First-principles data

formula, space group, system, experiment, method, remark, calculated energy gap [eV]
NaYIn2I6, R3, -, -, DD-PBE0, -, 3.5
BaScCuSe3, Cmcm, +3% uniaxial strain along [100], -, DFT-HSE06, -, 1.6
Li6PO5I, F-43m, "+3% biaxial strain in the (001) plane, other dimensions held", -, DD-PBE0, -, 7.9
AuS, P21/c, -, -, DFT-PBEsol, doubtful: two programs disagree under PBEsol, 0.2
PtB, I4/mmm, +5.4% shear strain between [110] and [001], -, DFT-r2SCAN, -, 0.0
YTi2N3, I4/mmm, -, -, AM05, -, 0.0
Hg2AlBi5, Cm, on the lattice of Hg2InBi5, -, DFT-PBEsol, -, 0.0
Pb2AlNbO6, Fm-3m, "+2.4% uniaxial strain along [110], other dimensions held", -, DFT-PBEsol, -, 2.4
InRu2P, Cmcm, -, -, DFT (LDA), -, 0.0
C28H16S2, P2_1/c, at 1.5 GPa, -, HSE06+D3(BJ), -, 2.4
Ta4BC, P4/mbm, -, -, optB86b-vdW, -, 0.0
MnB2, P6/mmm, -, "band gap = 0 eV (a metal, no gap)", r2SCAN+SOC, -, 0.0
Ta3W3Mo2, Immm, "+2.4% uniaxial strain along [001], other dimensions held", -, DFT-HSE06, -, 0.0
Zr3WN6, Cmc2_1, -, -, DFT-HSE06, -, 2.6
ZrNI, -, "2D sheet, on the lattice of UNI", -, PBEsol+SOC, -, 1.3
Ir7Ni5, Pmm2, -, -, N12, -, 0.0
V3S5Se, P3m1, -, -, HSE06+D3(BJ), -, 0.0
KFe2S2, I4/mmm, -, -, DFT-HSE06, -, 0.0
CsRbP2O5, P1, -, -, WC, -, 4.3
Ba3FeRuO8, R3m, -, -, DFT-r2SCAN, -, 0.0
N-Nb2O5, -, "+2% biaxial strain in the (001) plane, other dimensions held", unstrained Nb2O5 (amorphous): band gap = 3.4 eV, r2SCAN+SOC, -, 2.2
FeCu3, I4/mmm, -, -, DFT-r2SCAN, -, 0.0
SrCd2InGe, I4mm, -, -, DFT-r2SCAN, -, 0.0
Cd3Zn3TeS3Se2, Cm, -, -, vdW-DF3-opt1, -, 0.6
RbCaRhF6, F-43m, -, -, DFT (LDA), -, 2.0
Sr2Pb4O4BrCl3, P1, "-3% biaxial strain in the (001) plane, other dimensions held", -, GW (G0W0@r2SCAN), -, 3.3
InAl4PAs4, Imm2, -, -, DFT-r2SCAN, -, 1.7
ordered HfSe1.8Te0.2, P3m1, "+2% biaxial strain in the (0001) plane, other dimensions held", -, HSE06+D3(BJ), -, 0.3
Cd5Be3S7Te, Cm, "-3% uniaxial strain along [010], other dimensions held", -, r2SCAN0, -, 3.2
rock-salt AgCl, Fm-3m, -, band gap = 3.0 eV, HSE06@PBE, -, 2.3
perfluoronaphthalene (C10F8), -, -, -, SOGGA, -, 3.0
LiAgGa2Se4, I-4, -, "Li0.5Ag0.5GaSe2 (alloy, I-42d): band gap = 2.2 eV", HISS, -, 2.8